Simulation summary

Compound; Symmetry; System; Method; Cell volume per atom [Å^3/atom]; observed
Zr3VO; Cmcm; no spin; r²SCAN; 17; -
AgCuZnSiSe4; I-4; -; r²SCAN+rVV10; 22; -
Al8Sn; I4/mmm; -; PET-MAD-S 1.6 (machine-learned potential); 17; -
Ru2CoAl2; I4/mmm; -; PET-OMat-S (machine-learned potential); 13; -
antifluorite Rb2O; Fm-3m; -; HSE; 26; volume 25.52 Å³/atom (diffraction)
NiAs-type BeTe; P63/mmc; at 10 GPa; GFN1-xTB (tight binding); 16; -
C3Si3N8; P-6; -; WC; 8; -
LaPtGe2Si; I4mm; -; GGA-PBEsol; 19; -
CuAgB2S4; I-4; -; GGA-PBEsol; 15; -
Ti6NiAl; Pm-3; +1% (001) biaxial strain; HSE; 16; -
GaSiO3; P-31m; -; GGA-PBEsol; 11; -
LiNiC2O6; R-3; -; GGA-PBEsol; 9; -